Simulation summary

WMoPt3Al7 (P312), -4.5% biaxial strain in the (11-20) plane by vdW-DF -> density of states within about 0.4 eV of the Fermi energy 0.420 states/eV per atom
Sn3N4 (P31c) by PBEsol -> formation energy 0.23 eV/atom
bcc Ca by PBE+D3(BJ) -> volume per atom 41.7 Å^3/atom; vs measured: Ca (Fm-3m): volume 43.93 Å³/atom (298 K, diffraction)
Hg2CuTi-type Mn2CoGe by PBE (remark: doubtful) -> formation energy -0.16 eV/atom
Fe2Co2N (P4/mmm), +1.6% biaxial strain in the (001) plane by PBE -> calculated energy band gap 0.00 eV
Hf3V2N5 (R-3m), +2% uniaxial strain along [0001] by PBE -> strain energy per atom 2.658 meV/atom, uniaxial normal stress (compression negative) 4.738 GPa
AsNbSe4, sheet, on the lattice of AsNbS4 by HSE06 (remark: doubtful: this k-mesh is coarse for a metal) -> work function φ 5.11 eV
SnSi2Ge3 (I-4m2) by GFN1-xTB (tight binding) -> volume per atom 24.5 Å^3/atom
VMoN2 (P-3m1), +3% biaxial strain in the (0001) plane, other dimensions held by CHGNet 0.3.0 (machine-learned potential) -> lowest zone-center optical phonon frequency (negative if imaginary) -138.4 cm^-1
CaIn2Si2 (P4mm), +2% biaxial strain in the (001) plane by AM05 -> volume per atom 28.0 Å^3/atom
moissanite-6H (SiC), started as P63mc (form 2) by SevenNet-0+D3(BJ) (machine-learned potential) -> formation energy -0.33 eV/atom; vs measured: formation enthalpy -65.2 kJ/mol (6H, 298 K)
ordered Zn0.5Cd0.5Te (P-4m2) by PBE -> calculated energy band gap 0.96 eV
Hg2ZnTe3 (I-4m2) by PET-OMat-S+D3(BJ) (machine-learned potential) -> K_0 42 GPa
polar orthorhombic HfO2 (Pca21), +2.4% biaxial strain in the (010) plane, other dimensions held by PBEsol -> lowest zone-center optical phonon frequency (negative if imaginary) 109.0 cm^-1, ⟨ε_∞⟩ 5.046, directionally averaged long-wavelength refractive index 2.246; vs measured: unstrained HfO2 (phase not stated): electronic permittivity 4 (from refractive index squared), refractive index 2.08 (at 600 nm, 298 K)
Sc6YN7 (R-3m) by PET-OMAD-S+D3(BJ) (machine-learned potential) -> c44 171.4 GPa, Poisson's ratio ν_H in the Hill approximation 0.171, longitudinal sound velocity v_l (polycrystalline) 9.375 km/s, polycrystalline shear wave velocity 5.904 km/s, Debye temperature derived from elastic moduli 862.5 K
ZrTaC2 (R-3m) by LDA -> volume per atom 11.6 Å^3/atom
infinite-layer CaFeO2 (P4/mmm) by PBE -> magnetization M 0.76 μB per atom
Zr3NbO8 (Pmmm) by PBEsol -> volume per atom 10.7 Å^3/atom
Ti3Pt3Ge2Si (P3m1), +1% biaxial strain in the (0001) plane by PET-OMat-S (machine-learned potential) -> strain energy per atom 3.152 meV/atom, average in-plane normal stress (+ tensile, − compressive) 2.826 GPa
HgZnS2 (P3m1), on the lattice of HgZnSe2 by Stillinger-Weber (force field) -> lowest zone-center optical phonon frequency (negative if imaginary) 77.92 cm^-1
Ti3Ta2NbC6 (P3m1), +2.4% biaxial strain in the (0001) plane by PBEsol -> unit-cell edge length a 3.171 Å, c-axis lattice parameter 14.89 Å, ρ 8.585 g/cm^3, mean nearest-neighbour distance 2.204 Å, minimum first-shell coordination distance d_min of Nb 2.222 Å, distance from Nb to its farthest first-shell neighbor 2.228 Å
NaNbO3 (Amm2) by PBE0@PBE -> calculated minimum direct band gap 5.606 eV; vs measured: NaNbO3 (Pbcm): smallest direct gap 4.45 eV (295 K, spectroscopic ellipsometry)
GaAlNP (P3m1), -2% biaxial strain in the (0001) plane by PBEsol -> volume per atom 14.6 Å^3/atom
AgNO3 (R-3c) by MACE-MPA-0 (machine-learned potential) (remark: doubtful: it relaxed to a cell whose proportions differ from the given one's by over 8%) -> K_0 31 GPa; vs measured: AgNO3 (Pbca): bulk modulus 28.8 GPa
Li2MnCoAs2 (P-4m2), -1.2% biaxial strain in the (001) plane by PBE (remark: doubtful) -> magnetization M 0.32 μB per atom
ordered In0.5Ga0.5S0.5Se0.5, 2D slab by HSE06@PBE -> CBM depth below vacuum 3.89 eV
HgGeBr5Cl, 2D slab by HSE06@PBE (remark: doubtful) -> CBM depth below vacuum 5.07 eV
Sn5GeSi10 (P2), -1% biaxial strain in the (100) plane by GFN1-xTB (tight binding) -> strain energy per atom 1.375 meV/atom, average in-plane normal stress (+ tensile, − compressive) -0.908 GPa
Cs2SiF6 (Fm-3m) by PBEsol -> unit-cell edge length a 8.851 Å, ρ 3.907 g/cm^3, mean nearest-neighbour distance 2.033 Å, minimum first-shell coordination distance d_min of F 1.708 Å, distance from F to its farthest first-shell neighbor 1.708 Å; vs measured: a = 8.919 Å (298 K, powder X-ray diffractometer)
Pt2NiCd (C2/m) by MACE-MPA-0 (machine-learned potential) -> volume per atom 15.4 Å^3/atom
defect chalcopyrite HgGa2S4, +1% uniaxial strain along [001] by PBE+D3(BJ) -> m_e* 0.20 m_e
TaWS2Se2 (P3m1), -1.6% biaxial strain in the (0001) plane by PBE+D3(BJ) -> volume per atom 18.8 Å^3/atom